Calculated properties

1. CuMnP (P$\bar{6}$2m): rev-vdW-DF2 total magnetic moment per atom 0.82 μB/atom
2. neodymium oxyselenide (Nd$_2$O$_2$Se) (P$\bar{3}$m1): DFT-r2SCAN total magnetic moment per atom 1.20 μB/atom
3. Fe$_2$KAs$_2$ (I4/mmm): DFT-PBE total magnetic moment per atom 0.34 μB/atom
4. L12 Pt$_3$Mn (Pm$\bar{3}$m): DFT-PBEsol total magnetic moment per atom 1.04 μB/atom [expt.: saturation moment per atom = 1.01 μB]